DFT results

Compound & Space group & Case & measured & Functional & Remark & Result \\
\hline
AgBi$_3$O$_6$ & P2/m & - & - & MACE-MPA-0 (machine-learned potential) & without LO-TO splitting & ω$_{max}$(Γ) 522 cm-1 \\
LiScTe2 & R-3m & - & - & mTASK & - & CBM effective mass 0.54 m₀ \\
CSi4 & Imm2 & - & - & PET-OMat-S (machine-learned potential) & - & atomic volume 15.7 Å^3/atom \\
Ba$_2$F$_5$ & Ibam & - & - & r²SCAN & - & DOS within ~0.4 eV of E$_F$ 0.989 states/eV per atom \\
CdO$_6$TeTi & P312 & - & - & evGW0@PBEsol & - & calculated smallest direct gap 4.835 eV \\
rock-salt CaSe & Fm-3m & - & - & rVV10 & - & atomic volume 26.4 Å^3/atom \\
ScAlGa & I4/mmm & - & - & PBEsol & - & lowest Γ-point phonon frequency excluding acoustic modes (imaginary reported as negative) 101.1 cm-1; phonon-limited in-plane resistivity ρ$_{ab}$ at room temperature 17.07 uOhm cm; phonon-limited electrical resistivity ρ$_c$ at room temperature 19.45 uOhm cm; λ$_e$-ph 0.277; electron mean free path λ (300 K) 8.555 nm \\
InS$_3$Si & P$\bar{3}$1m & +1% biaxial strain in the (0001) plane & - & r²SCAN+D4 & - & atomic volume 22.3 Å^3/atom \\
CaYCuAg & F-43m & - & - & MACE-MPA-0 (machine-learned potential) & - & lowest Γ-point phonon frequency excluding acoustic modes (imaginary reported as negative) 66.41 cm-1 \\
Mg2Hg4Te3Se3 & P1 & - & - & LDA & doubtful: it includes the strain energy of another functional's geometry & MgHg$_2$Te$_3$–MgHg$_2$Se$_3$ mixing energy (Imm2 endmembers as reference) 21.76 meV per atom \\
Pd$_4$Se & P$\bar{4}$2$_1$c & - & - & SCAN+rVV10 & - & DOS within ~0.2 eV of E$_F$ 0.436 states/eV per atom \\
half-Heusler CoSbTi & - & +1.6% biaxial strain in the (001) plane & - & GW (G₀W₀@PBE) & - & calculated band gap 1.36 eV \\
CaAl2ZrO6 & R3 & - & - & HSE06+BSE & - & lowest direct exciton binding energy 0.865 eV; optical gap (lowest bright exciton) 5.276 eV; 589 nm refractive index with excitonic contributions included 2.076 \\
OsRu3Se8 & R-3 & - & - & PET-OMAD-S (machine-learned potential) & - & atomic volume 17.3 Å^3/atom \\
Al$_4$As$_3$In$_3$P$_4$ & R3m & - & - & r²SCAN+SOC & doubtful: it includes the strain energy of another functional's geometry & formation enthalpy -0.53 eV atom⁻¹ \\
Ga$_5$In$_3$Sb$_8$ & P3m1 & - & - & r²SCAN & - & lattice parameter a 4.434 Å; c lattice constant 29.35 Å; ρ$_{calc}$ 5.540 g/cm³; mean nearest-neighbour distance 2.700 Å \\
Al$_2$Se$_5$ & I4/m & on the lattice of In2Se5 & - & HSE06 & - & calculated band gap 2.34 eV \\
thortveitite-type As$_2$Co$_2$O$_7$ & - & at 5 GPa & As2Co2O7 (P-1) at ambient pressure: volume 11.81 Å³/atom (295 K, diffraction) & HISS & - & atomic volume 11.4 Å^3/atom \\
GePtO4 & I41md & - & - & vdW-DF2 & - & calculated smallest direct gap 1.034 eV \\
MgHgO2 & R-3m & at 4 GPa & - & PBEsol & - & calculated smallest direct gap 2.242 eV \\
Mg$_3$O$_8$Sn$_2$Zn & P$\bar{3}$m1 & - & - & r²SCAN+rVV10 & - & formation enthalpy -2.11 eV atom⁻¹ \\
PoRb$_2$ & I4/mmm & - & - & PET-MAD-S 1.6 (machine-learned potential) & - & atomic volume 54.7 Å^3/atom \\
Cd$_2$KNa$_2$RbTe$_4$ & C222 & - & - & AM05 & - & directionally averaged hole effective mass (harmonic mean) 0.597 m₀ \\
Sc2HfCu & P4/mmm & - & - & MACE-MPA-0 (machine-learned potential) & - & atomic volume 20.0 Å^3/atom \\